First-principles data

Experiment gives CuAlO2 (R-3m) a bulk modulus of 200 GPa (high-pressure X-ray diffraction). DFT-r2SCAN gives orthorhombic copper aluminum oxide (CuAlO2) (Pna21, #33) a B_0 of 119 GPa.
DFT-r2SCAN predicts that KGaAl2Te4 (C2/c) has a B_0 of 17 GPa.
DFT-r2SCAN predicts that tetragonal Na2V2As2O (I4/mmm, #139) has a B_0 of 66 GPa.
r2SCAN+rVV10 predicts that FeSn2(CN)6 (P-3) has a B_0 of 23 GPa.
DFT-r2SCAN gives rhombohedral Rb3ScTeO6 (R-3c, #167) a B_0 of 54 GPa.
DFT-r2SCAN predicts that hexagonal CaAl3C2N (P63/mmc, #194) has a B_0 of 150 GPa.
DFT-r2SCAN gives tetragonal calcium rhenium oxide (Ca7Re8O32) (P-4, #81) a B_0 of 69 GPa.
DFT-r2SCAN gives monoclinic SrFeIr3In2Ge4 (Cm, #8) a B_0 of 121 GPa.
DFT-r2SCAN gives Al9O14 (C2/m) a B_0 of 190 GPa.
DFT-r2SCAN predicts that Sr2PbHfSi2O10 (P-1) has a B_0 of 116 GPa.
In experiments on AlAs (zincblende, F-43m), the bulk modulus is 77 GPa. r2SCAN+rVV10 gives orthorhombic aluminum arsenide (AlAs) (Pbca, #61) a B_0 of 68 GPa.
r2SCAN+rVV10 gives AlSeI (Pnma) a B_0 of 18 GPa.